First-principles data

## inverse perovskite Sc$_{3}$InN
AM05+U results
mean atomic volume: 17.3 A^3/atom
experiment: volume 17.60 Å³/atom (diffraction)

## ScNiC$_{2}$ in Amm2
SG4 results
mean atomic volume: 10.3 A^3/atom

## MgMoSe$_{4}$ in P2/c
PET-OMAD-S (machine-learned potential) results
mean atomic volume: 22.7 A^3/atom

## TiNbSe$_{4}$ in P2/m, +2% biaxial strain parallel to (001)
rVV10 results
mean atomic volume: 23.2 A^3/atom

## magnesium orthogermanate (Mg$_{2}$GeO$_{4}$) in Cmc2$_{1}$
rigid-ion Morse (force field) results
mean atomic volume: 9.6 A^3/atom
experiment: Mg2GeO4 (Fd-3m): volume 10.01 Å³/atom (diffraction)

## Ba$_{2}$Al$_{3}$InO$_{8}$ in P3
r2SCAN results
mean atomic volume: 15.9 A^3/atom

## PbTe in P63/mmc, -0.8% uniaxial strain along [11-20]
PBEsol results
mean atomic volume: 33.9 A^3/atom
experiment: unstrained PbTe (Fm-3m): volume 33.90 Å³/atom (diffraction)

## NbVO5 in P4/nmm, at 6 GPa
PBEsol results
mean atomic volume: 12.6 A^3/atom

## TaFeCoSi in F$\bar{4}$3m
r2SCAN results
mean atomic volume: 12.4 A^3/atom

## RuNi2Cu in P-6m2, -2.25% uniaxial strain along [1-100]
r2SCAN results
mean atomic volume: 11.6 A^3/atom

## CdZn$_{3}$S$_{2}$Se$_{2}$ in Pm
Stillinger-Weber (force field) results
mean atomic volume: 22.5 A^3/atom

## Sc$_{5}$YN$_{6}$ in P2/m
LDA results
mean atomic volume: 11.4 A^3/atom

## TaAu3 in P4/mmm
HSE12s results
mean atomic volume: 17.4 A^3/atom

## Ti3Mo2Si2C7 in R3m, -1.5% biaxial strain in the (0001) plane
SevenNet-0 (machine-learned potential) results
mean atomic volume: 12.1 A^3/atom

## Ta$_{2}$WSnTe$_{8}$ in P3m1
r²SCAN+rVV10 results
mean atomic volume: 28.1 A^3/atom

## chalcopyrite CuBSe$_{2}$ in I$\bar{4}$2d
PET-OMAD-S (machine-learned potential) results
mean atomic volume: 16.5 A^3/atom

## Li$_{3}$NbV$_{2}$Co$_{3}$Al$_{3}$ in Imm2
PET-OMat-S+D3(BJ) (machine-learned potential) results
mean atomic volume: 11.9 A^3/atom

## Zn$_{3}$Hg$_{2}$Te$_{5}$ in R3m
N12 results
mean atomic volume: 31.0 A^3/atom

## Ti2Ge3C5 in R3m
r2SCAN results
mean atomic volume: 12.4 A^3/atom

## rhenium nitride tetrachloride (ReNCl$_{4}$) in I4
rVV10 results
mean atomic volume: 22.6 A^3/atom

## Pb$_{3}$GeO$_{8}$ in P$\bar{4}$m2
PBEsol results
mean atomic volume: 14.8 A^3/atom

## CaYPd4Zn2 in P-6m2
PBEsol results
mean atomic volume: 18.3 A^3/atom

## Tl$_{2}$GeCl$_{5}$Br in I4mm
PBEsol results
mean atomic volume: 25.8 A^3/atom

## MgGa in R$\bar{3}$m
PBEsol+SOC results
mean atomic volume: 18.9 A^3/atom
experiment: MgGa (I41/a): volume 19.16 Å³/atom (diffraction)